DFT results

Calculations on CdAuMg2 [#225] with DFT (PBE) yield a density of states within about 0.2 eV of the Fermi level of 0.283 states/eV per atom and a mean Fermi velocity of 12.82 10⁵ m/s.

Calculations on L12 Ni3Al (on the lattice of MnNi3) with DFT-LDA yield a density of states within about 0.2 eV of the Fermi level of 1.131 states/eV per atom and a largest spin moment on one atom of 0.000 μB. Experimentally, unstrained Ni3Al (cubic Cu3Au type (L1_2), Pm-3m) has an ordered moment of 0.075 μB (for Ni, magnetisation).